First-principles data

[GGA-PBEsol] Ga2O3 [Ia-3]: volume = 10.0 Å³/atom; vs experiment: Ga2O3 (C2/m): volume 10.44 Å³/atom (273 K, diffraction)
[r²SCAN] Cu2GaAsSe4 [I-4]: energy of formation = -0.27 eV/atom
[HSE06] PtNi3S6 [R-3], R-3-ordered, unlike-pair fraction 12%: theoretical band gap = 0.00 eV
[PET-OMat-S (machine-learned potential)] ordered LaP0.5As0.5 [Imma]: shear modulus (Hill average) = 38.27 GPa, Young's modulus (Hill average) = 96.60 GPa, highest zone-centre vibration of the computed cell = 242.5 cm⁻¹, energy relative to the R-3m order = 2.829 meV/atom, Poisson's ratio (Hill average) = 0.262, longitudinal speed of sound in a polycrystal = 4.625 km/s
[PET-OMat-S (machine-learned potential)] V5Ge [Cmmm]: lowest optical phonon at the zone centre (negative if imaginary) = 125.8 cm⁻¹
[LDA] NbRu3O8 [C2/m]: density of states within about 0.4 eV of the Fermi level = 0.718 states/eV per atom
[r²SCAN] Ag4CuAl5 [P4/mmm]: density of states within about 0.2 eV of the Fermi level = 0.351 states/eV per atom
[r2SCAN+SOC] W3Au [Pm-3n], +0.8% uniaxial strain along [111]: energy relative to the unstrained cell = 0.279 meV/atom, uniaxial stress, positive in tension = 0.745 GPa
[HSE06] NaBaSrO6At [F-43m]: theoretical smallest direct gap = 2.939 eV
[r²SCAN] SnSi8C [R3m]: volume = 19.4 Å³/atom
[r2SCAN+D3(BJ)] C16H12N2O8PtS4 [P-1], under 2 GPa pressure (remark: without LO-TO splitting): top optical phonon = 3259 cm-1
[HSE06] Li2HgSnS2Te2 [C2]: theoretical band gap = 1.89 eV